Simulation summary

| compound | space group | system | experiment | theory | remark | result |
|---|---|---|---|---|---|---|
| 2H delafossite CuAlO$_2$ | - | - | - | PBE+U+D3(BJ) | doubtful: it includes the strain energy of another functional's geometry | relative energy E$_{rel}$ (reference: R3m structure) -423.0 meV/atom |
| LaTaO4 | P-4m2 | on the lattice of YTaO4 | unstrained LaTaO4 (P21/c): highest zone-centre phonon = 832 cm⁻¹ (polycrystal, 97.5% dense, infrared reflectivity fit) | r2SCAN | without LO-TO splitting | highest phonon wavenumber at q = 0 (without LO–TO splitting) 749 cm⁻¹ |
| Ti$_2$Nb$_3$CrN$_6$ | P3m1 | +2% uniaxial strain along [11-20], other dimensions held | - | PBEsol | - | net magnetic moment μ 0.2 Bohr magnetons per atom |
| LiCa$_2$Mg | Fm$\bar{3}$m | - | - | r2SCAN | - | N(E) within ~0.2 eV of E$_F$ 1.019 states/eV per atom; ⟨v$_F$⟩ 4.880 10⁵ m/s |